Computed values

According to SevenNet-l3i5 (machine-learned potential), Au4Li in R-3m (-1% biaxial strain in the (0001) plane) has a volume of 17.3 Å³ per atom.
According to EAM (force field), B2 CoFe in No. 221 has a volume of 11.4 Å³ per atom. Measurements on it find a volume of 11.66 Å³/atom (diffraction).